{"formula": "α-quartz silica", "case": "uniaxial [0001] strain of +2.4%", "xc": "DFT (PBEsol)", "remark": "without LO-TO splitting", "highest optical phonon frequency at Γ [cm⁻¹]": 1148, "experiment": "unstrained SiO2 (P3221): highest zone-centre phonon 1157 cm⁻¹ (1.5 K, infrared reflectivity fit)"}
{"formula": "AlBP2", "sg": "P-4m2, tetragonal", "xc": "PET-OMAD-S (machine-learned potential)", "remark": "without LO-TO splitting", "highest optical phonon frequency at Γ [cm⁻¹]": 654}